gamma-CuBr (F-43m) (+1% biaxial strain in the (111) plane) was studied in HSEsol, where its theoretical smallest direct gap equals 1.995 eV. When unstrained CuBr (zinc blende, F-43m) is measured, the band gap is 3.05 eV (298 K). A freestanding sheet of MoS2 was studied in HSE, where its theoretical smallest direct gap equals 2.162 eV. Within HSE, AlN (P-6m2) is found to have a theoretical smallest direct gap of 2.872 eV. As measured, AlN (F-43m) has a smallest direct gap of 5.93 eV (film, spectroscopic ellipsometry). Within PBE0, NaNbO3 (R3m) (+1.6% [0001] uniaxial strain) is found to have a theoretical smallest direct gap of 5.695 eV. In experiments on unstrained NaNbO3 (Pbcm), the smallest direct gap is 4.45 eV (295 K, spectroscopic ellipsometry). Hf3ZrO8 (P4/mmm) was studied in r²SCAN, where its theoretical smallest direct gap equals 4.036 eV. Within HSEsol, Hf3SnO8 (Amm2) is found to have a theoretical smallest direct gap of 4.356 eV. Within HSE06@PBE, NaLi3C2O6 (C2/m) (at 8 GPa) is found to have a theoretical smallest direct gap of 6.713 eV. Within GFN1-xTB (tight binding), willemite-II Si3N4 (I-43d) is found to have a theoretical smallest direct gap of 4.871 eV. Experiment gives Si3N4 (Fd-3m) a band gap of 4.85 eV (powder, soft X-ray emission and absorption). Within HSE06@PBE, Ba2PCl (R-3m) (biaxially strained by +3% in the (10-10) plane) is found to have a theoretical smallest direct gap of 1.845 eV. InGaAlP3 (P3m1) was studied in HSE03, where its theoretical smallest direct gap equals 1.805 eV. Y3GaN4 (R-3m) was studied in LAK, where its theoretical smallest direct gap equals 1.929 eV. Within SCAN, rock-salt KF is found to have a theoretical smallest direct gap of 6.948 eV. Measurements on it find a band gap of 10.9 eV (rocksalt, 80 K, direct, Γ15(3/2)-Γ1 interband threshold, optical absorption).